When In4AlGaN6 (indium aluminum gallium nitride) in Pm, No. 6 is calculated with SOGGA11, the polycrystalline shear wave velocity is 3.039 km/s and the θD^el is 421.2 K.
When intermetallic RuRh in P4/nmm, No. 129 is calculated with r²SCAN, the resistivity ρ at 300 K is 8.9 micro-ohm cm.
We ran OFR2 on ordered Sc2Te0.5Se2.5 in C2, No. 5 and found that its cell volume per atom is 24.7 A^3/atom.
When intermetallic TaNi in P4/nmm, No. 129 ((001)-plane biaxial strain: +1.5%, cell clamped out of plane) is calculated with HSE (remark: without LO-TO splitting), the highest Γ-point phonon frequency is 222 cm^-1.
When ordered In0.2Al0.8P0.4Sb0.6 in R3m, No. 160 (under 4 GPa pressure) is calculated with HSE, the computed minimum direct band gap is 1.103 eV.
We ran r²SCAN on La2Tl2SSe3 in P3m1 and found that its electron effective mass is 0.81 mₑ.
We ran GGA-PBEsol on ordered Cd0.5Zn0.5Se0.75Te0.25 in C2, No. 5 (remark: without LO-TO splitting) and found that its highest Γ-point phonon frequency is 212 cm^-1.
When SrPdP (strontium palladium phosphide) in I4_1md, No. 109 is calculated with MACE-MPA-0 (machine-learned potential) (remark: without LO-TO splitting), the highest Γ-point phonon frequency is 249 cm^-1.
We ran r²SCAN on Rb2PbZnF6 (rubidium lead zinc fluoride) in Fm-3m, No. 225 (under 7.5 GPa pressure) and found that its computed minimum direct band gap is 5.222 eV.
When CsCl-type CoHf (in the unit cell of CoIn) is calculated with HSE, the net spin moment is 0.49 μ_B/atom.
We ran GGA-PBEsol on Rb2AgAuSe2 in P-6m2 and found that its arithmetic mean of the Voigt and Reuss shear moduli is 16.15 GPa, its polycrystalline Young's modulus (Hill) is 41.93 GPa, its C11 is 82.63 GPa, its C12 is 50.55 GPa, its C13 is 13.10 GPa and its C33 is 37.09 GPa.
When B5P2AsBiSb in P1, No. 1 is calculated with optB86b-vdW, the cell volume per atom is 14.8 A^3/atom.
When Mg2Zn3Se4Te in Imm2 (at 8 GPa) is calculated with TPSSh, the computed minimum direct band gap is 2.524 eV.
When n = 2 Ruddlesden–Popper Sr3Ti2O7 ((001) biaxial strain, ε = +1.6%) is calculated with r²SCAN, the E_strain is 6.097 meV atom⁻¹ and the half-trace of the in-plane stress tensor (compression negative) is 4.572 GPa.
When NiCoO2 (nickel cobalt oxide) in R-3m, No. 166 is calculated with GGA-PBEsol, the lowest zone-center optical phonon frequency (negative if imaginary) is 189.6 cm^-1.
We ran AM05 on intermetallic Pd3In in Pm-3m, No. 221 and found that its electronic DOS in a window of about ±0.2 eV centered on the Fermi energy is 0.799 states/eV per atom and its mean carrier speed at the Fermi energy is 3.559 10⁵ m/s.
When ScZr2MgN (scandium zirconium magnesium nitride) in P4/mmm, No. 123 ((001) biaxial strain, ε = +0.8%) is calculated with HISS (remark: without LO-TO splitting), the highest Γ-point phonon frequency is 535 cm^-1.
We ran EAM (force field) on intermetallic Zr4Ta4AgAu3 in I4mm, No. 107 (remark: doubtful: it relaxed to a cell whose proportions differ from the given one's by over 8%) and found that its arithmetic mean of the Voigt and Reuss shear moduli is 39.24 GPa, its polycrystalline Young's modulus (Hill) is 107.7 GPa, its frequency of the highest optical mode at Γ in the computed cell is 177.7 cm^-1, its ZrTaAg–ZrTaAu mixing energy (P4/nmm endmembers as reference) is -4.585 meV atom⁻¹, its Poisson's ratio (Hill) is 0.372 and its isotropic aggregate VP is 3.924 km/s.
When AgPbBr3 (silver lead bromide) in Pm, No. 6 is calculated with r²SCAN (remark: doubtful), the directionally averaged hole effective mass (harmonic mean) is 1.095 mₑ.
When MgHfZrIn in P2/m is calculated with r²SCAN (remark: doubtful: the k-mesh, or the interpolation on it, may be too coarse), the mean nearest-neighbour distance is 3.097 Å.
When KSe (potassium selenide) in Immm, No. 71 is calculated with LDA (remark: doubtful: it includes the strain energy of another functional's geometry), the ΔHf is -0.89 eV per atom.
We ran r²SCAN on Li2ThGeSe4 in P2/m, No. 10 (in the unit cell of Li2ThSnSe4) (remark: without LO-TO splitting) and found that its highest Γ-point phonon frequency is 234 cm^-1.
When TaSi4GeC4 in Cm, No. 8 is calculated with GGA-PBEsol, the electronic DOS in a window of about ±0.2 eV centered on the Fermi energy is 0.263 states/eV per atom, the arithmetic mean of the Voigt and Reuss shear moduli is 84.36 GPa, the polycrystalline Young's modulus (Hill) is 218.3 GPa, the Poisson's ratio (Hill) is 0.294, the isotropic aggregate VP is 7.264 km/s and the polycrystalline shear wave velocity is 3.924 km/s.
Experiment gives unstrained TiAl2 (Cmmm) a volume of 16.09 Å³/atom (diffraction). We ran PET-MAD-S 1.6 (machine-learned potential) on TiAl2 in Cmmm (-3% biaxial strain in the (100) plane) and found that its cell volume per atom is 15.0 A^3/atom.